Computed values

Sr2UNiO6 (space group Fm-3m) by HISS => largest spin moment on one atom 1.719 μB
Ca3InN3 (space group Cmcm, No. 63), neutral N self-interstitial, periodic cell with 28 atoms by GGA-PBEsol (remark: doubtful: the result may have an error that comes from the set-up or the analysis) => largest spin moment on one atom 0.055 μB
beta-nickel diphosphate(110) surface, thickness t = 9.9 Å by r2SCAN+rVV10 (remark: not the ground state) => largest spin moment on one atom 1.736 μB
K2NiF4-type barium orthostannate, C-for-O substitution (next to 1 Sn), 25% C doping by HSE06 (remark: doubtful) => largest spin moment on one atom 1.212 μB
β-cristobalite SiO2 (space group I-42d), Re substituting for Si, 1 in 16 by r²SCAN (remark: doubtful: two programs disagree under PBEsol) => largest spin moment on one atom 0.542 μB
BaCo2S3 (space group Cmcm, No. 63), Cl-for-S substitution (4-fold site), 1 of 12 replaced by r²SCAN => largest spin moment on one atom 2.046 μB
LaRuSbO6 (space group P312, No. 149) by GGA-PBEsol => largest spin moment on one atom 1.231 μB
BaCo2F6(11-20) surface (space group P-31m, No. 162), thickness t = 5.3 Å by HISS => largest spin moment on one atom 2.668 μB
Li2BaAs2 (space group I4/mmm, No. 139), Mg-for-Li substitution, 1 of 18 replaced by GGA-PBEsol => largest spin moment on one atom 0.023 μB
NaMoF6 (space group Fm-3m) by HSE06 => largest spin moment on one atom 0.876 μB
Fe3B7O13Cl (space group R3c) by LDA => largest spin moment on one atom 3.277 μB
rubidium iron molybdate (space group P-3, No. 147) by r²SCAN (remark: not the ground state) => largest spin moment on one atom 4.145 μB; vs experiment: ordered moment 3.9 μB (for Fe, 2 K, neutron diffraction)
CoCuC8N12 (space group Cmmm, No. 65) by rev-vdW-DF2 (remark: not the ground state; doubtful) => largest spin moment on one atom 0.988 μB
NaFeGe2O6 (space group C2/c) by HISS (remark: not the ground state) => largest spin moment on one atom 4.226 μB; vs experiment: ordered moment 3.857 μB (for Fe, 1.5 K, neutron powder diffraction)
MgGd3AlS7 (space group P63, No. 173) by N12 => largest spin moment on one atom 6.698 μB
ordered Mg0.5Zn0.5O (space group Pm, No. 6), N-for-O substitution (site 2 of 6), 1 of 16 replaced by r²SCAN (remark: doubtful) => largest spin moment on one atom 0.529 μB
AgMnSe2 (space group R3m, No. 160) by HSE12s (remark: not the ground state) => largest spin moment on one atom 4.328 μB
Ac2CoSnO6 (space group C2/m, No. 12) by mTASK (remark: not the ground state) => largest spin moment on one atom 2.767 μB
HfV2O6 (space group C2/m, No. 12) by AM05 => largest spin moment on one atom 0.971 μB
Fe2P2O7 (space group C2/m), (010) surface, 4.0 Å film by PBEsol+SOC => largest spin moment on one atom 3.502 μB, largest orbital moment on one atom, in size 0.053 μB
Ti2PtCuAl2 (space group P-6m2, No. 187), Mn-for-Ti substitution, 1 of 16 replaced by HSEsol => largest spin moment on one atom 4.246 μB
UV2O6 (space group P-31m) by HSE06 => largest spin moment on one atom 1.176 μB
BaMnFeAs2 (space group I-4m2, No. 119), neutral As vacancy, periodic cell with 25 atoms by r²SCAN => largest spin moment on one atom 4.134 μB
TaMoSe2Te2 (space group P3m1, No. 156) by GGA-PBEsol (remark: doubtful) => largest spin moment on one atom 0.000 μB